Q: What does LAK give for hexagonal WSnSe$_4$ [P$\bar{6}$m2, no. 187] (remark: doubtful: it includes the strain energy of another functional's geometry)?
A: The energy of formation is -0.13 eV/atom.

Task: estimate the PET-OMAD-S (machine-learned potential) result for monoclinic GeSn$_2$C$_3$ [C2/m, no. 12].
Answer: energy of formation 0.88 eV/atom

Task: estimate the DFT-PBEsol result for orthorhombic BaTiO$_2$S [Pmm2, no. 25].
Answer: energy of formation -2.60 eV/atom

Q: What does DFT-r2SCAN give for rhombohedral LaLu$_2$SbO$_6$ [R32, no. 155] (remark: doubtful: it includes the strain energy of another functional's geometry)?
A: The energy of formation is -3.16 eV/atom.

Task: estimate the DFT-PBEsol result for hexagonal NbP [P6$_3$/mmc, no. 194].
Answer: energy of formation -0.58 eV/atom

Q: What does WC give for orthorhombic ordered PtGe$_{0.5}$Si$_{0.5}$ [Pmm2, no. 25] (remark: doubtful: it includes the strain energy of another functional's geometry)?
A: The energy of formation is -0.35 eV/atom.

Q: What does DFT (LDA) give for Li6SbBi [P-6m2] (remark: doubtful: it includes the strain energy of another functional's geometry)?
A: The energy of formation is -0.62 eV/atom.

Task: estimate the revPBE result for monoclinic ordered PbS$_{0.75}$Te$_{0.25}$ [Cm, no. 8].
Answer: energy of formation -0.41 eV/atom

Q: What does DFT-PBE give for cubic AuInPtSn [F$\bar{4}$3m, no. 216]?
A: The energy of formation is -0.14 eV/atom.

Task: estimate the DFT-PBE result for cubic Zr$_6$Ni$_{16}$SiAs$_6$ [Fm$\bar{3}$m, no. 225].
Answer: energy of formation -0.62 eV/atom

Q: What does DFT (LDA) give for tetragonal Mn$_6$CuZnN$_2$ [P4/mmm, no. 123]?
A: The energy of formation is -0.30 eV/atom.

Q: What does LAK give for cubic BiPbGeTaO$_6$ [F$\bar{4}$3m, no. 216] (remark: doubtful: it includes the strain energy of another functional's geometry)?
A: The energy of formation is -1.64 eV/atom.

Task: estimate the BLYP result for Al2NP [R3m].
Answer: energy of formation -0.93 eV/atom

Task: estimate the PBE+D3 result for Mg2GePBr3 [P4/mmm].
Answer: energy of formation -0.92 eV/atom

Q: What does vdW-DF-cx give for trigonal WMoS$_2$Se$_2$ [P3m1, no. 156] (remark: doubtful: it includes the strain energy of another functional's geometry)?
A: The energy of formation is -0.82 eV/atom.

Q: What does DFT (LDA) give for ilmenite-type ZnSnO$_3$?
A: The energy of formation is -1.85 eV/atom.

Q: What does PBE+U give for Ni5MoO8 [C2/m]?
A: The energy of formation is -1.42 eV/atom.

Task: estimate the DFT (LDA) result for orthorhombic Ga$_2$SiO$_5$ [Pnma, no. 62] (remark: doubtful: it includes the strain energy of another functional's geometry).
Answer: energy of formation -2.55 eV/atom

Q: What does DFT-PBEsol give for cubic Ti$_4$FeS$_8$ [F$\bar{4}$3m, no. 216]?
A: The energy of formation is -1.24 eV/atom.

Q: What does PET-MAD-S 1.6 (machine-learned potential) give for orthorhombic SnSiS$_2$F$_2$ [Pmn2$_1$, no. 31] (remark: doubtful: it includes the strain energy of another functional's geometry)?
A: The energy of formation is -1.52 eV/atom.

Task: estimate the PBE+D3(BJ) result for tetragonal LaLiOS [P4/nmm, no. 129].
Answer: energy of formation -2.62 eV/atom

Task: estimate the DFT-PBEsol result for cubic MnTe$_2$ [Pa$\bar{3}$, no. 205].
Answer: energy of formation -0.12 eV/atom
In the lab, it shows a formation enthalpy of -125 kJ/mol (at 298 K, from electromotive forces at 300–450 K).

Task: estimate the DFT (LDA) result for tetragonal ZrCr$_4$N$_5$ [I4/mmm, no. 139].
Answer: energy of formation -0.87 eV/atom

Q: What does PET-OMat-S (machine-learned potential) give for Cd4CBr4 [I4/mmm]?
A: The energy of formation is -0.16 eV/atom.